DFT results

Task: estimate the HSE06+D3 result for CO₂ [#60].
Answer: volume 15.5 Å³/atom
Experimentally, CO2 (Pa-3) has a volume of 14.82 Å³/atom (150 K, diffraction).

Q: What does DFT (r2SCAN) give for B-Ta₂O₅ [#15]?
A: The computed band gap is 3.60 eV.
In experiments on Ta2O5 (phase not stated), the band gap is 3.9 eV.

Q: What does EAM (force field) give for Zr2Co2Cu [Immm] (remark: doubtful: it relaxed to a cell whose proportions differ from the given one's by over 8%)?
A: The shear modulus (Hill average) is 33.26 GPa, the Young's modulus (Hill average) is 92.39 GPa, the Poisson's ratio (Hill average) is 0.389, the longitudinal speed of sound in a polycrystal is 4.816 km/s, the transverse speed of sound in a polycrystal is 2.053 km/s and the elastic Debye temperature is 278.2 K.

Task: estimate the HISS result for hcp Co [#194] (-2.4% uniaxial strain along [1-100]).
Answer: net magnetic moment 1.94 μB/atom
Experimentally, unstrained Co (P63/mmc) has a saturation moment per atom of 1.72 μB (single crystal, Magnetization curves down to 2.4 K).

Q: What does DFT (PBEsol) give for Fe4S5 [Cmcm]?
A: The computed band gap is 0.00 eV.

Task: estimate the DFT (PBEsol) result for CdCu4O5 [I4/mmm].
Answer: computed band gap 0.00 eV

Q: What does hybrid DFT (HSE06) give for BeCu3Te4 [P-43m]?
A: The formation energy is -0.15 eV/atom.

Q: What does DFT (PBEsol) give for Pd₇In [#139] (-3% uniaxial strain along [001])?
A: The density of states within about 0.2 eV of the Fermi level is 1.283 states/eV per atom and the uniaxial stress, positive in tension is -2.317 GPa.

Task: estimate the MS-PBEl result for ordered BaMo₀.₅W₀.₅O₃ [#225].
Answer: volume 13.7 Å³/atom

Task: estimate the hybrid DFT (HSE06) result for PtTaNbTe₆ [#8] (-3% biaxial strain in the (001) plane).
Answer: density of states within about 0.2 eV of the Fermi level 0.162 states/eV per atom

Task: estimate the optB88-vdW result for Rb₂LiCdF₆ [#225] (-0.5% biaxial strain in the (001) plane).
Answer: density of states within about 0.2 eV of the Fermi level 0.850 states/eV per atom, energy relative to the unstrained cell 0.522 meV/atom and mean in-plane stress, positive in tension -0.506 GPa

Q: What does PET-OMAD-S (machine-learned potential) give for SnMgSe2 [Pmc21]?
A: The formation energy is -0.72 eV/atom.

Task: estimate the TASK result for GaSe2 [P1] (+2.4% uniaxial strain along [100], other dimensions held).
Answer: mean electron effective mass 0.31 m_e

Q: What does DFT (r2SCAN) give for CuGaS₂ [#46]?
A: The formation energy is -0.67 eV/atom.

Q: What does DFT (r2SCAN) give for ZnGd₃O [#166] (on the lattice of MgGd3O)?
A: The elastic constant C33 is 104.6 GPa, the elastic constant C44 is 42.29 GPa, the largest spin moment on one atom is 7.121 μB, the Poisson's ratio (Hill average) is 0.231, the longitudinal speed of sound in a polycrystal is 3.732 km/s and the transverse speed of sound in a polycrystal is 2.208 km/s.

Q: What does DFT (r2SCAN) give for CdHg3Mg4S2Se6 [Cm] (-1% uniaxial strain along [010])?
A: The volume is 26.8 Å³/atom.